{"formula": "pyrite-type MgTe2", "sg": "Pa-3", "case": "+3% biaxial strain in the (111) plane, other dimensions held", "xc": "LDA", "remark": "doubtful", "effective mass of electrons [m₀]": 0.55}
{"formula": "TaVO4", "sg": "#113", "case": "treated as non-magnetic", "xc": "PBE", "remark": "doubtful: it includes the strain energy of another functional's geometry", "ΔE with respect to the FM-initialized state [meV per V atom]": 536.5}
{"formula": "Mg2Zn2S3Se", "sg": "#156", "xc": "GLLB-SC", "computed minimum direct energy gap [eV]": 3.106}
{"formula": "WMo3O12", "sg": "Pm", "case": "+1.2% biaxial strain in the (001) plane", "xc": "rVV10", "volume per atom [A^3/atom]": 13.0}
{"formula": "ScAlO3 (scandium orthoaluminate)", "sg": "#146", "xc": "PBEsol", "volume per atom [A^3/atom]": 10.3, "experimental value": "ScAlO3 (Pnma): volume 9.30 Å³/atom (283 K, diffraction)"}
{"formula": "Cd3SSeTe", "sg": "#156", "xc": "PET-MAD-S 1.6 (machine-learned potential)", "elastic stiffness coefficient c44 [GPa]": 13.38, "Poisson's ratio (Voigt–Reuss–Hill average)": 0.349, "longitudinal sound velocity vl (polycrystalline) [km s⁻¹]": 3.523, "polycrystalline transverse sound velocity [km s⁻¹]": 1.697, "θD from the mean sound velocity [K]": 183.6}
{"formula": "orthorhombic silicon(IV) selenide", "sg": "#72", "xc": "CHGNet 0.3.0+D3(BJ) (machine-learned potential)", "volume per atom [A^3/atom]": 26.0, "experimental value": "volume 28.28 Å³/atom (diffraction)"}
{"formula": "RuPt2NiSi2", "sg": "#166", "xc": "PET-OMat-S (machine-learned potential)", "remark": "without LO-TO splitting", "highest optical phonon frequency at Γ [cm^-1]": 348}
{"formula": "tetragonal barium metatitanate", "case": "biaxial ε∥ = +1.6%, (100) plane", "xc": "PBE+U", "volume per atom [A^3/atom]": 13.7, "experimental value": "unstrained BaTiO3 (P4mm): volume 12.81 Å³/atom (298 K, diffraction)"}
{"formula": "WMo4", "sg": "#87", "case": "(100) plane strained biaxially by +1.5%, remaining dimensions unchanged", "xc": "PET-OMat-S (machine-learned potential)", "E(ε) − E(0) [meV atom⁻¹]": 12.58, "mean in-plane normal stress in the tension-positive convention [GPa]": 8.196}
{"formula": "HfSnTe2Se2", "sg": "#5", "xc": "r2SCAN", "effective mass of electrons [m₀]": 0.54}
{"formula": "FeGeO3 (iron metagermanate)", "sg": "#15", "case": "biaxial ε∥ = -1.5%, (001) plane", "xc": "PBE", "density of states within about 0.4 eV of the Fermi energy [states/eV per atom]": 0.171, "spin polarisation in the vicinity of the Fermi level [%]": -95.40, "largest local spin magnetic moment μ_spin [Bohr magnetons]": 3.373, "E(ε) − E(0) [meV atom⁻¹]": 0.650, "mean in-plane normal stress in the tension-positive convention [GPa]": -0.136}
{"formula": "Fe5CoB6", "sg": "#38", "xc": "WC", "magnetic moment per atom [μB per atom]": 0.55}
{"formula": "simple cubic germanium", "xc": "PET-OMat-S (machine-learned potential)", "volume per atom [A^3/atom]": 19.7, "experimental value": "Ge (Fd-3m): volume 22.64 Å³/atom (298 K, diffraction)"}
{"formula": "α-Sr3P2O8", "sg": "#166", "case": "uniaxial strain ε = +2% along [11-20]", "xc": "WC", "effective mass of electrons [m₀]": 0.44}
{"formula": "Ga3PAsSb", "sg": "#44", "xc": "LDA", "remark": "doubtful: the gap is so narrow that the bands may be crossed or inverted", "computed minimum direct energy gap [eV]": 0.136}
{"formula": "WReO6", "case": "two-dimensional crystal, at the lattice parameters of WMoO6", "xc": "PBEsol", "remark": "doubtful", "density of states within about 0.2 eV of the Fermi energy [states/eV per atom]": 0.248}
{"formula": "HgMg2Se3", "sg": "#164", "case": "at the lattice parameters of PbMg2Se3", "xc": "LDA (VWN)", "remark": "doubtful", "density of states within about 0.2 eV of the Fermi energy [states/eV per atom]": 0.122}
{"formula": "Na2SrGeS4", "sg": "#121", "xc": "PET-MAD-S 1.6 (machine-learned potential)", "volume per atom [A^3/atom]": 24.1, "experimental value": "Na2SrGeS4 (R3c): volume 23.15 Å³/atom (296 K, diffraction)"}
{"formula": "HfWO5", "sg": "#26", "case": "at the lattice parameters of TiWO5", "xc": "HSE06", "computed band gap Eg [eV]": 2.24}
{"formula": "FeCoNi2B4", "sg": "Pm", "xc": "SevenNet-l3i5 (machine-learned potential)", "bulk elastic modulus [GPa]": 262}
{"formula": "Co3BN3", "sg": "P4/mmm", "xc": "SevenNet-0 (machine-learned potential)", "remark": "not the ground state; without LO-TO splitting", "highest optical phonon frequency at Γ [cm^-1]": 1392}
{"formula": "TiGe", "sg": "#216", "xc": "PBE", "computed band gap Eg [eV]": 0.23}
{"formula": "CdMgS2", "sg": "#187", "xc": "HSE06@PBE", "computed minimum direct energy gap [eV]": 2.213}
{"formula": "PtAu3Sn4", "sg": "#10", "xc": "PET-OMAD-S (machine-learned potential)", "remark": "without LO-TO splitting", "highest optical phonon frequency at Γ [cm^-1]": 186}
{"formula": "Nd2CuO4", "sg": "I4/mmm", "case": "-0.75% uniaxial strain along [001]", "xc": "LDA", "magnetic moment per atom [μB per atom]": 0.79}
{"formula": "hcp Sn", "sg": "P63/mmc", "case": "at 1.5 GPa", "xc": "SevenNet-0 (machine-learned potential)", "remark": "without LO-TO splitting", "highest optical phonon frequency at Γ [cm^-1]": 67, "experimental value": "Sn (β-Sn, I41/amd): highest zone-centre phonon 126.6 cm⁻¹ (Γ5 mode, zero-pressure value of fit to pressure data, Raman spectroscopy)"}
{"formula": "YBi2O4Cl", "sg": "#123", "xc": "PBEsol", "volume per atom [A^3/atom]": 16.5, "experimental value": "volume 16.46 Å³/atom (diffraction)"}
{"formula": "SiGe", "sg": "#8", "xc": "GFN1-xTB (tight binding)", "volume per atom [A^3/atom]": 23.1}
{"formula": "TiW4Ru5", "sg": "#123", "xc": "PBEsol", "volume per atom [A^3/atom]": 14.5}
{"formula": "ZrTiGe4O12", "sg": "C2", "case": "+2.4% shear strain between [001] and [010]", "xc": "PBE", "E(ε) − E(0) [meV atom⁻¹]": 1.075, "τ_shear [GPa]": 1.050}
{"formula": "KAlMo2O8 (potassium aluminium molybdate)", "sg": "#164", "case": "biaxial ε∥ = +2.4%, (0001) plane", "xc": "LDA", "remark": "doubtful", "effective mass of electrons [m₀]": 3.89}